Simulation summary

Calculations on GaRbH4 (space group I-4m2) with MACE-MPA-0 (machine-learned potential) yield a volume of 17.7 Å³/atom. Calculations on MnCuLiF6 (space group P42nm) with PBE+U yield a volume of 11.4 Å³/atom. With PET-MAD-S 1.6 (machine-learned potential), we obtain for SiC (space group P3m1) ((10-10) biaxial strain, ε = +1.2%) a volume of 10.6 Å³/atom. Experiment gives unstrained SiC (R3m) a volume of 10.34 Å³/atom (diffraction). With PET-OMAD-S (machine-learned potential), we obtain for TaHf (space group Cmmm) a volume of 19.2 Å³/atom. Calculations on Sc2O3 (space group R-3c) (at 2 GPa) with MACE-MPA-0 (machine-learned potential) yield a volume of 11.8 Å³/atom. Experiment gives Sc2O3 (Ia-3) at ambient pressure a volume of 11.89 Å³/atom (296 K, diffraction). With PET-OMat-S (machine-learned potential), we obtain for SnSiWO6 (space group R3) (+1.5% uniaxial strain along [0001]) a volume of 13.6 Å³/atom. With MACE-MPA-0+D3(BJ) (machine-learned potential), we obtain for ZrHf2Si3N8 (space group P1) ((010) biaxial strain, ε = +2%) a volume of 11.7 Å³/atom. With PET-OMat-S (machine-learned potential), we obtain for MnP-type FeP (space group Pnma) a volume of 11.3 Å³/atom. In the lab, FeP (Pnma) shows a volume of 11.80 Å³/atom (diffraction). With PBEsol, we obtain for VMnO2S2 (space group Pm) (P = 8 GPa) a volume of 11.9 Å³/atom. With r²SCAN, we obtain for clinoenstatite (MgSiO3) ((010) biaxial strain, ε = -1.6%) a volume of 10.2 Å³/atom. As measured, unstrained MgSiO3 (P21/c) has a volume of 10.39 Å³/atom (diffraction). Calculations on Ga3ScO6 (space group Cm) ((001) biaxial strain, ε = +2%) with PET-OMAD-S (machine-learned potential) yield a volume of 10.8 Å³/atom. Calculations on In4SeS3 (space group Pm) with PBEsol yield a volume of 23.7 Å³/atom. With PBE, we obtain for Y2CsCAs (space group P4mm) ((001) biaxial strain, ε = -0.5%) a volume of 34.8 Å³/atom. With SevenNet-0 (machine-learned potential), we obtain for Ta2O5 (space group Pmmn) (-2.4% biaxial strain in the (001) plane) a volume of 13.8 Å³/atom. Measurements on unstrained Ta2O5 (Pmmm) find a volume of 12.73 Å³/atom (diffraction). With PET-OMat-S (machine-learned potential), we obtain for Sn2GeSiO8 (space group I-4) (+1.5% biaxial strain in the (100) plane) a volume of 10.6 Å³/atom. Calculations on NbTa2TiC4 (space group Cmmm) ((001) biaxial strain, ε = +1.6%) with MACE-MPA-0 (machine-learned potential) yield a volume of 11.2 Å³/atom. Calculations on SiO2 (space group P6222) with PBEsol yield a volume of 14.0 Å³/atom. Experiment gives SiO2 (P6222) a volume of 13.23 Å³/atom (diffraction). Calculations on ZrGeO4 (space group Pmn21) with rigid-ion Morse (force field) yield a volume of 11.1 Å³/atom. Experiment gives ZrGeO4 (I41/a) a volume of 10.41 Å³/atom (diffraction). Calculations on BiNdNaI (space group P4/mmm) with PBE (remark: doubtful: the run may have ended in a false, metastable or unconverged electronic or spin state) yield a volume of 35.2 Å³/atom. Calculations on AlLiNBr (space group R3m) with PBE+D3(BJ) yield a volume of 17.5 Å³/atom. With PBEsol, we obtain for AlGaO3 (space group R3c) (+0.5% [1-100] uniaxial strain) a volume of 9.1 Å³/atom. With PET-OMAD-S (machine-learned potential), we obtain for VPbS3 (space group Pm-3m) a volume of 19.3 Å³/atom. Calculations on TiZrBa2O6 (space group Fm-3m) ((110) biaxial strain, ε = -1.6%) with PBEsol yield a volume of 13.2 Å³/atom. Calculations on LiAsF6 (space group R-3) with PBEsol yield a volume of 12.0 Å³/atom. Calculations on BiMn (space group P63/mmc) ((11-20) biaxial strain, ε = -2.25%) with AM05 yield a volume of 21.2 Å³/atom. Calculations on AlGa3P4 (space group Cm) ((001) biaxial strain, ε = +1.5%) with MACE-MPA-0 (machine-learned potential) yield a volume of 21.3 Å³/atom. With PBEsol, we obtain for B2 MnPd (space group Pm-3m) (remark: not the ground state) a volume of 14.5 Å³/atom. Measurements on it find a volume of 15.63 Å³/atom (diffraction). With PBE, we obtain for AlB2-type ScB2 (-1% [1-100] uniaxial strain) a volume of 10.0 Å³/atom. Measurements on unstrained ScB2 (P6/mmm) find a volume of 10.08 Å³/atom (diffraction). With GFN1-xTB (tight binding), we obtain for γ-CuI ((111) biaxial strain, ε = -1%) a volume of 29.3 Å³/atom. In the lab, unstrained CuI (F-43m) shows a volume of 29.08 Å³/atom (diffraction). Calculations on CdGePAs (space group R3m) with PBE yield a volume of 25.5 Å³/atom. With LDA, we obtain for Be4Se3S (space group P-43m) (-2% biaxial strain in the (111) plane) a volume of 15.2 Å³/atom. Calculations on wurtzite BiIn with MACE-MPA-0 (machine-learned potential) yield a volume of 39.3 Å³/atom. Experiment gives BiIn (P4/nmm) a volume of 29.88 Å³/atom (diffraction).